Simulation summary

ordered Zr0.5Ti0.5N (R-3m) / PBE / lattice parameter along the a axis: 3.141 Å / c lattice constant: 15.29 Å
ZrSi2 (Fddd) / PBE / lattice parameter along the a axis: 5.109 Å / cell length b: 8.678 Å / c lattice constant: 9.006 Å / mass per unit volume: 4.903 g/cm^3 / mean nearest-neighbour distance: 2.665 Å / minimum distance between any two atoms: 2.638 Å; vs measured: ZrSi2 (phase not stated): density = 4.88 g/cm³ (orthorhombic)
CsCl-type SmCd / PBEsol / lattice parameter along the a axis: 3.813 Å / mass per unit volume: 7.872 g/cm^3 / mean nearest-neighbour distance: 3.302 Å / minimum distance between any two atoms: 3.302 Å; vs measured: a = 3.779 Å (CsCl type, 298 K)
ordered Hf0.5Zr0.5N (P-1) / PBE / lattice parameter along the a axis: 3.230 Å / cell length b: 5.592 Å / c lattice constant: 5.613 Å
Mg2SO (P4/mmm) / PBE / lattice parameter along the a axis: 3.431 Å / c lattice constant: 4.794 Å / mass per unit volume: 2.844 g/cm^3 / mean nearest-neighbour distance: 2.397 Å / minimum distance between any two atoms: 2.397 Å
LuGaO3 (P63cm), substitutional Sn impurity at the Lu site (site 1 of 2), sublattice concentration 1/6 / r2SCAN / lattice parameter along the a axis: 5.910 Å / c lattice constant: 11.75 Å / mean dopant–neighbour distance over the 7 closest atoms: 2.254 Å / volume change per atom: 0.326 %
ZrCl3 (P63/mcm) / r²SCAN+D3(BJ) / lattice parameter along the a axis: 6.341 Å / c lattice constant: 6.015 Å; vs measured: a = 6.384, c = 6.134 Å (powder, Guinier X-ray diffraction)
ordered Ga0.75Al0.25As (Amm2), substitutional P impurity at the As site (next to 4 Ga), sublattice concentration 1/16 / PBE / lattice parameter along the a axis: 4.056 Å / cell length b: 8.102 Å / c lattice constant: 11.44 Å / mean dopant–neighbour distance over the 4 closest atoms: 2.414 Å / volume change per atom: -0.773 %
B2 AlRh (Pm-3m) / PBEsol / lattice parameter along the a axis: 2.972 Å; vs measured: a = 2.981 Å (B2)
Mg2Sn3O8 (P63mc) / r2SCAN / lattice parameter along the a axis: 6.254 Å / c lattice constant: 9.307 Å
Au2CuSn3 (P-31m) / PBE / lattice parameter along the a axis: 7.526 Å / c lattice constant: 5.457 Å
Pb4SnSe5 (R-3m), substitutional Bi impurity at the Se site (site 2 of 3), Bi doping level: 6.67% / PBE / lattice parameter along the a axis: 4.388 Å / c lattice constant: 53.84 Å / mean dopant–neighbour distance over the 6 closest atoms: 3.188 Å / volume change per atom: 1.047 %
Ti4CN3 (P4/mmm), substitutional S impurity at the N site (site 2 of 2), sublattice concentration 1/12 / PBE / lattice parameter along the a axis: 3.055 Å / c lattice constant: 8.638 Å / mean dopant–neighbour distance over the 6 closest atoms: 2.343 Å / volume change per atom: 3.702 %
SiCO4, (010)-oriented slab, slab thickness of about 8 Å, surface indexed in the ordered cell / PBE / lattice parameter along the a axis: 4.500 Å / cell length b: 7.488 Å / mean nearest-neighbour distance: 1.413 Å / thickness t measured between outermost atomic centres: 7.226 Å
Ga4Te2SeS (P3m1) / PBE+D3(BJ) / lattice parameter along the a axis: 3.897 Å / c lattice constant: 16.12 Å
Zr3Ge3N8 (R3), substitutional Sc impurity at the Zr site, sublattice concentration 1/6 / PBEsol / lattice parameter along the a axis: 9.393 Å / c lattice constant: 6.834 Å / mean dopant–neighbour distance over the 4 closest atoms: 2.096 Å / volume change per atom: 1.332 %